Computed values

compound  space group  system  theory  calculated band gap [eV]  measured
rock-salt barium selenide  -  at p = 4 GPa  PBEsol  1.61  BaSe (NaCl structure, Fm-3m) at ambient pressure: band gap 3.42 eV (2 K, indirect, X-Gamma)
GeSi3  Fmm2  -1% uniaxial strain along [100]  r2SCAN  0.32  -
fluorite-type strontium chloride  -  under biaxial strain of +1% in the (110) plane  LDA  4.92  unstrained SrCl2 (Fm-3m): band gap 7.5 eV (Cl K and L2)
rock-salt CaO  Fm-3m  -1.5% uniaxial strain along [001]  HSE06@PBE  5.54  unstrained CaO (Fm-3m): band gap 6.9 eV (direct, from optical data)
LiBSiO4  I-4  at p = 15 GPa  HSEsol  9.20  -
InAl2N3  I-4m2  -  HSE06@PBE  2.91  -
ordered Mg0.75Hg0.25Se  P-43m  -  PBE0@PBE  3.03  -
antifluorite magnesium silicide  -  -  PBEsol+D3(BJ)  0.18  band gap 0.77 eV (antifluorite, 0 K)
cubic boron arsenide  F-43m  under biaxial strain of +3% in the (001) plane  PBE+D4  0.56  unstrained BAs (zincblende, F-43m): band gap 1.82 eV
ordered In0.25Ga0.5Al0.25As  I-42m  -  PBEsol  0.47  -
CaSTe4  Cmcm  -  HSE06+D3(BJ)  0.00  -
TiCl2  Fm-3m  -  PBE  0.99  -
stishovite (silica)  P42/mnm  under uniaxial strain of +2% in the [100] direction, other dimensions fixed  B3LYP  7.68  unstrained SiO2 (P42/mnm): optical gap 8.75 eV (single crystal, 290 K, optical absorption threshold)
zinc-blende GaAs  F-43m  +2.4% uniaxial strain along [110]  GW (G0W0 from PBE)  1.09  unstrained GaAs (zincblende, F-43m): band gap 1.43 eV
ScGaAlN3  P3m1  keeping the ScInAlN3 lattice  GW (G0W0 from PBEsol)  2.53  -
zinc-blende ZnS  F-43m  -2.4% uniaxial strain along [111]  mBJ  3.73  unstrained ZnS (zincblende, F-43m): band gap 3.68 eV (300 K)
InBSb2  P-4m2  -  PBEsol  0.00  -
Al4AsBi3  P-4m2  -  PBE0  1.30  -
Ru2RhAg  P3m1  -  PBE  0.00  -
zinc-blende gallium phosphide  -  -  PBE  1.59  band gap 2.24 eV (p-type)
antifluorite lithium telluride  Fm-3m  -  LDA  2.34  -
hexagonal lithium peroxide  P63/mmc  at p = 6 GPa  BLYP+D3(BJ)  1.93  LiO (P63/mmc) at ambient pressure: optical gap 3.0 eV (powder, 295 K, UV/Vis diffuse reflectance)
Ru2RhAl3  P-3m1  -  WC  0.00  -
Mg3Sb2  P-3m1  -1.5% uniaxial strain along [11-20], other dimensions held  HSE06@PBE  0.64  unstrained Mg3Sb2 (α, P-3m1): band gap 0.82 eV (298 K)